Calculated properties

- PbTe (lead telluride) [Pm3̄m], under 3 GPa pressure: HSE06 average volume per atom 29 Å3/atom; vs measured: PbTe (Fm-3m) at ambient pressure: volume = 33.60 Å³/atom (diffraction)
- PbVO₂ [R3̄m]: PBEsol formation energy from the elements -1.6 eV/atom
- ordered Sn₀.₂₅Ge₀.₇₅P [C2/m]: LDA calculated energy band gap 0.0 eV
- TbOF [R3̄m]: PBEsol maximum site-projected spin moment 5.817 Bohr magnetons
- NbW2S2Se4 [P3m1]: HSE06+D3(BJ) (remark: doubtful: it includes the strain energy of another functional's geometry) formation energy from the elements -0.8 eV/atom
- ordered Hf₀.₅Ti₀.₅O₂ [P4̄2₁m], (001) in-plane biaxial strain of -1.6%: MS2 strain-induced change in total energy 7.684 meV per atom, mean in-plane normal stress in the tension-positive convention -6.679 GPa
- Sc₃As₂S [P6₃/mmc]: PET-OMat-S (machine-learned potential) lowest zone-center optical phonon frequency (negative if imaginary) 55.44 1/cm
- Mn₃Hf₅ [P4/mmm]: PET-OMat-S (machine-learned potential) B_0 117 GPa